We ran DFT-PBE on Co5 Fe8 Pd3 in #35 ((001) plane strained biaxially by +1.5%) and found that its cell volume per atom is 12.7 A^3/atom.
We ran DFT-PBEsol on anatase hafnium oxide and found that its cell volume per atom is 14.0 A^3/atom. Measurements on HfO2 (P21/c) find a volume of 11.53 Å³/atom (diffraction).